Computed values

AgLaO3 in Pm-3m / r²SCAN (remark: doubtful) / DOS near E_F (about ±0.2 eV): 0.169 states/eV per atom
fcc cobalt metal / PBE+rVV10L / DOS near E_F (about ±0.2 eV): 1.178 states/eV per atom / avg. Fermi velocity v_F: 3.703 10⁵ m/s / spin polarization near the Fermi level: -74.27 % / G_H: 105.7 GPa / Hill Young's modulus E_H: 273.6 GPa / stiffness matrix element C11: 303.4 GPa [observed: Young's modulus 199.7 GPa (β (fcc), 298 K), C11 225 GPa (298 K); Co (P63/mmc): shear modulus 74.82 GPa (polycrystal, 298 K)]